Calculated properties

formula & space group & case & method & remark & result & observed \\
\hline
ZrSnSe4 & - & free-standing 2D crystal, -0.8% in-plane biaxial strain & PET-MAD-S 1.6 (machine-learned potential) & - & strain energy per atom 1.312 meV per atom; average in-plane stress (tensile positive) -0.626 N/m & - \\
MgZn2O3 & Imm2 & -2.4% uniaxial strain along [001] & DFT-PBEsol & - & calculated band-gap energy 1.44 eV & MgZn2O3 (alloy, P63mc): band gap = 3.99 eV (film, optical transmission) \\
AuGaOS & P3m1 & - & DFT-r2SCAN & - & calculated band-gap energy 0.00 eV & - \\
AuSbTe2 & #160 & - & DFT-PBEsol & - & unit-cell edge length a 4.145 Å; lattice constant c 21.29 Å; density 9.030 g/cm^3; mean NN distance 2.870 Å & - \\
Pd3As & #82 & - & DFT-PBEsol & - & DOS within ~0.4 eV of EF 0.412 states/eV per atom & - \\
Cd2SeTe & #156 & (0001)-plane biaxial strain: +1.6% & DFT-PBE & - & out-of-plane strain normal to (0001) -1.240 % & - \\
pyrite-type magnesium dioxide & - & +1% equibiaxial strain in (110), other strain components zero & DFT-PBE & - & calculated band-gap energy 3.59 eV & MgO2 (Pa-3): optical gap = 4.41 eV (nanostructure, UV-Vis absorption) \\
orthorhombic zinc germanium dinitride & #33 & (001)-plane biaxial strain: -2% & HSE06@PBE & - & calculated band-gap energy 3.10 eV & unstrained ZnGeN2 (orthorhombic, Pna21): band gap = 3.3 eV \\
ZrSiS (zirconium silicon sulfide) & #129 & - & DFT-HSE06 & - & calculated band-gap energy 0.00 eV & band gap = 0 eV (tetragonal layered, metallic, no gap) \\
In4GaAlN6 & Cm & -1.2% uniaxial strain along [100] & GFN1-xTB (tight binding) & - & cell volume per atom 15.5 A^3/atom & - \\
HfZrGe2Se8 & #3 & - & DFT-PBEsol & doubtful: it includes the strain energy of another functional's geometry & ΔHf -0.56 eV per atom & - \\
CeMg2Si2-type BaPd2As2 & - & - & PET-OMat-S (machine-learned potential) & doubtful: it relaxed to a cell whose proportions differ from the given one's by over 8% & cell volume per atom 22.8 A^3/atom & - \\
AlAg & #129 & - & DFT-PBEsol & - & calculated band-gap energy 0.00 eV & - \\
MgIrAs2 & #160 & pressure: 3 GPa & DFT-PBE & - & DOS within ~0.2 eV of EF 0.518 states/eV per atom; mean magnitude of the group velocity on the Fermi surface 4.960 10⁵ m/s & - \\
HfTaN2 & P-6m2 & at 2 GPa & LAK & - & calculated band-gap energy 0.00 eV & - \\
ScGe2SbS5 & #156 & - & DFT (LDA) & doubtful & effective mass of electrons 0.72 m_0 & - \\